DFT results

## Ge2N2O (Cmc21), hydrogen substitutional on oxygen (H_{O}), H doping level: 16.7%
PBE results
theoretical widest gap near the Fermi level: 1.577 eV
theoretical gap between filled and empty levels: 0.025 eV

## vacancy-ordered double perovskite Rb2SnBr6 (Fm-3m), barium substitutional on rubidium (Ba_{Rb}), sublattice concentration 1/8
r2SCAN results
theoretical widest gap near the Fermi level: 2.399 eV
theoretical gap between filled and empty levels: 0.000 eV

## Lu2Si2O7 (C2/m), neutral O interstitial, 33-atom cell
HSE06@PBE results
theoretical widest gap near the Fermi level: 6.504 eV
theoretical gap between filled and empty levels: 6.504 eV
experimental value: undoped Lu2Si2O7 (C2/m): optical gap = 7.15 eV (10 K, exciton peak in synchrotron VUV luminescence excitation)

## GeSiO4 (Cmmm), neutral oxygen vacancy (V_{O}) (next to 2 Ge and 1 Si), 24-atom host supercell
PBE0 results
theoretical widest gap near the Fermi level: 4.033 eV
theoretical gap between filled and empty levels: 4.033 eV

## Ge2SSe, atomically thin sheet
LDA results
theoretical widest gap near the Fermi level: 1.022 eV
theoretical gap between filled and empty levels: 1.022 eV

## tetragonal perovskite PbTiO3
HSE06 results
theoretical widest gap near the Fermi level: 3.222 eV
theoretical gap between filled and empty levels: 3.222 eV

## SiGe5N8 (Pm)
PBE+D3(BJ) results
theoretical widest gap near the Fermi level: 2.267 eV
theoretical gap between filled and empty levels: 2.267 eV

## K6Si2O7 (P21/c)
PBEsol results
theoretical widest gap near the Fermi level: 3.658 eV
theoretical gap between filled and empty levels: 3.658 eV

## WMo3S3Te5 (Cm), neutral molybdenum vacancy (V_{Mo}) (site 3 of 3), 24-atom host supercell
r²SCAN+rVV10 results
theoretical widest gap near the Fermi level: 0.238 eV
theoretical gap between filled and empty levels: 0.238 eV

## NaLiTa2O6 (R3), cadmium substitutional on lithium (Cd_{Li}), sublattice concentration 1/4
PBE results
theoretical widest gap near the Fermi level: 3.105 eV
theoretical gap between filled and empty levels: 0.000 eV

## PtS2, neutral sulfur on the platinum site (S_{Pt}) in a sheet, 36-atom host supercell
GFN1-xTB (tight binding) results
theoretical widest gap near the Fermi level: 1.101 eV
theoretical gap between filled and empty levels: 1.101 eV

## Pb2SSe (P4/nmm)
rev-vdW-DF2 results
theoretical widest gap near the Fermi level: 0.329 eV
theoretical gap between filled and empty levels: 0.329 eV
experimental value: PbS0.5Se0.5 (alloy, Fm-3m): band gap = 0.33 eV (300 K)

## ZnSiO3 (C2/m), neutral oxygen vacancy (V_{O}) (next to 3 Si and 1 Zn), 30-atom host supercell
PBEsol results
theoretical widest gap near the Fermi level: 2.475 eV
theoretical gap between filled and empty levels: 2.475 eV

## monoclinic HfO2 (P21/c), N substituting for O (4-fold site), 6.25% N
r2SCAN results
theoretical widest gap near the Fermi level: 3.103 eV
theoretical gap between filled and empty levels: 1.054 eV
experimental value: undoped HfO2 (monoclinic, P21/c): band gap = 5.8 eV

## Al6SbAs5 (P31m)
HSE06 results
theoretical widest gap near the Fermi level: 2.217 eV
theoretical gap between filled and empty levels: 2.217 eV

## Ge7Si3 (P1)
PBE results
theoretical widest gap near the Fermi level: 0.202 eV
theoretical gap between filled and empty levels: 0.202 eV

## ZrTi3O8 (C222)
PBEsol0 results
theoretical widest gap near the Fermi level: 4.443 eV
theoretical gap between filled and empty levels: 4.443 eV

## Zn3SSe2 (P63mc)
HSEsol results
theoretical widest gap near the Fermi level: 2.291 eV
theoretical gap between filled and empty levels: 2.291 eV

## Al4Te2SeS (Pm), P substituting for S, 1 in 4
RPBE results
remark: doubtful: the moment doesn't fit the electron count, so bands are partly filled on this k-mesh
theoretical widest gap near the Fermi level: 1.232 eV
theoretical gap between filled and empty levels: 0.000 eV

## alpha-TiNBr, sulfur substitutional on bromine (S_{Br}), S doping level: 12.5%
LDA results
remark: doubtful: the moment doesn't fit the electron count, so bands are partly filled on this k-mesh
theoretical widest gap near the Fermi level: 0.491 eV
theoretical gap between filled and empty levels: 0.000 eV

## Ga2Al2GeO8 (C2/m), fluorine substitutional on oxygen (F_{O}) (next to 1 Ga and 2 Ge), sublattice concentration 1/16
r2SCAN results
theoretical widest gap near the Fermi level: 3.245 eV
theoretical gap between filled and empty levels: 0.000 eV

## AgAuF4 (Fmmm)
AM05 results
theoretical widest gap near the Fermi level: 0.851 eV
theoretical gap between filled and empty levels: 0.851 eV

## Tl5RbCl5Br (Pmmm), neutral bromine on the chlorine site (Br_{Cl}) (site 1 of 3), 24-atom host supercell
PBE results
theoretical widest gap near the Fermi level: 2.582 eV
theoretical gap between filled and empty levels: 2.582 eV

## Al4P3As (R3m)
PBE+D3 results
theoretical widest gap near the Fermi level: 1.320 eV
theoretical gap between filled and empty levels: 1.320 eV

## InGaS2, neutral S vacancy (next to 3 In) in a sheet, 36-atom cell
PBEsol results
theoretical widest gap near the Fermi level: 1.276 eV
theoretical gap between filled and empty levels: 1.276 eV

## AlGa3B2P6 (Pm)
rSCAN results
theoretical widest gap near the Fermi level: 1.086 eV
theoretical gap between filled and empty levels: 1.086 eV

## ScSbSeTe2, neutral Te-on-Se antisite in a sheet, 35-atom cell
HSEsol results
theoretical widest gap near the Fermi level: 1.401 eV
theoretical gap between filled and empty levels: 1.401 eV

## B1 AlN, carbon substitutional on nitrogen (C_{N}), sublattice concentration 1/27
LDA results
remark: doubtful: the moment doesn't fit the electron count, so bands are partly filled on this k-mesh
theoretical widest gap near the Fermi level: 3.827 eV
theoretical gap between filled and empty levels: 0.000 eV
experimental value: undoped AlN (P63mc): band gap = 6.1 eV (direct)

## ZnSiN2 (P3m1), neutral silicon self-interstitial (Si_{i}), 36-atom host supercell
PBE results
theoretical widest gap near the Fermi level: 0.549 eV
theoretical gap between filled and empty levels: 0.549 eV

## Sc2In2AlN5 (Imm2), neutral scandium vacancy (V_{Sc}) (site 2 of 2), 30-atom host supercell
PBE results
remark: doubtful: the moment doesn't fit the electron count, so bands are partly filled on this k-mesh
theoretical widest gap near the Fermi level: 1.275 eV
theoretical gap between filled and empty levels: 0.000 eV

## LuScSi2O7 (C2), nitrogen substitutional on oxygen (N_{O}) (site 3 of 4), sublattice concentration 1/21
HSE06 results
theoretical widest gap near the Fermi level: 3.338 eV
theoretical gap between filled and empty levels: 2.790 eV
net spin moment of the cell: 1 μB
largest spin moment on one atom: 0.523 μB

## Ga6Al12P3SiAs14 (P31m)
PBE results
remark: doubtful
theoretical widest gap near the Fermi level: 0.825 eV